DFT results

Q: What does HSE give for P replacing Te (P$_\text{Te}$) in a sheet of PtTe$_2$ (platinum ditelluride) (12.5% P doping) (remark: doubtful)?
A: The VBM depth below vacuum is 4.73 eV.

Q: What does AM05 give for a (10$\bar{1}$0)-oriented surface of MgSe$_2$Zn (space group P6$_3$mc) (3.6 Å thick film)?
A: The VBM depth below vacuum is 5.94 eV.

Experiment gives CuInSe2 (I-42d) an ionisation energy of 5.65 eV (single crystal, (011) face, photoelectron spectroscopy).
Q: What does PBE+D3(BJ) give for the (110) surface of chalcopyrite CuInSe2 (space group I-42d) (4.1 Å film)?
A: The VBM depth below vacuum is 5.04 eV.

Q: What does r2SCAN+D3(BJ) give for an isolated sheet of VOCl (vanadium(III) oxychloride) (space group Pmmn) (1 ML)?
A: The VBM depth below vacuum is 5.75 eV.

Measurements on CsCl (Pm-3m) find an ionisation energy of 7.71 eV (photoelectric threshold).
Task: estimate the PBE+D3(BJ) result for the (001) surface of rock-salt CsCl (space group Fm-3m) (13.8 Å film).
Answer: VBM depth below vacuum 5.66 eV

Experimentally, the (110) surface of CdTe (F-43m) has an ionisation energy of 5.78 eV ((110) face).
Q: What does RPBE+D3 give for the (110) surface of zinc-blende CdTe (space group F-43m) (9.4 Å film)?
A: The VBM depth below vacuum is 5.22 eV.

Task: estimate the WC result for an isolated sheet of Bi$_2$Sb$_2$Se$_3$Te$_3$ (remark: doubtful).
Answer: VBM depth below vacuum 5.61 eV

Q: What does GGA-PBEsol give for a (100)-oriented surface of SrLaGaO$_4$ (strontium lanthanum gallate) (space group I4mm) (7.7 Å thick film)?
A: The VBM depth below vacuum is 4.63 eV.

Q: What does DFT-LDA give for an isolated sheet of O$_2$PbSn (space group P4mm) (thickness of 3 layers) (remark: doubtful)?
A: The VBM depth below vacuum is 5.65 eV.

Q: What does GGA-PBE give for a (010)-oriented surface of NbO$_5$Ta (space group P2$_1$/m) (3.8 Å thick film)?
A: The VBM depth below vacuum is 6.71 eV.

Experimentally, SiO2 (amorphous) has an ionisation energy of 9.4 eV.
Task: estimate the PBE0@PBE result for a (010)-oriented surface of SiO$_2$ (silica) (space group Cc) (13.2 Å thick film).
Answer: VBM depth below vacuum 8.31 eV

Task: estimate the r2SCANh result for an isolated sheet of BN (boron nitride).
Answer: VBM depth below vacuum 6.48 eV